Computed values

formula	symmetry	case	method	remark	volume [Å³/atom]	measured
PbHgZn2S4	R3m	-	PBEsol+U	-	23.3	-
HfTa2Ge2Si4	C222	-	r2SCAN+SOC	-	15.4	-
Hf2PSe2	R-3m	-	r2SCAN+D3(BJ)	-	21.8	-
HfZr2TiN4	Pmmm	-	SevenNet-l3i5 (machine-learned potential)	-	11.6	-
Sc6AlN7	Immm	+1.6% biaxial strain in the (001) plane	HSE06	-	11.2	-
Na3TeO4Cl	P-43m	-	PBEsol	-	17.7	-
Rb2LiTlCl6	Fm-3m	-	PBEsol	-	26.6	-
rhombohedral KNbO3	R3m	-	AM05	-	12.9	KNbO3 (P4mm): volume = 12.98 Å³/atom (diffraction)
Ti2GeC	R3m	-	r2SCAN	-	13.3	-
FeCo2Ga	Fm-3m	-	HISS	doubtful	12.4	volume = 11.80 Å³/atom (diffraction)
silver metaborate (AgBO2)	I-42d	-	PET-MAD-S 1.6 (machine-learned potential)	-	9.2	-
TeS2	R-3m	+2.4% uniaxial strain along [11-20]	PET-OMat-S+D3(BJ) (machine-learned potential)	-	24.5	-
SrCd3C4N8	R-3m	-	PET-OMAD-S (machine-learned potential)	-	13.8	-
Si5C3	I-42m	-	PBEsol	-	12.4	-
zinc orthostannate (Zn2SnO4)	I-42d	-	r2SCAN	-	12.7	-
Li3Lu2ScS6	P-31m	-	r2SCAN	-	19.1	-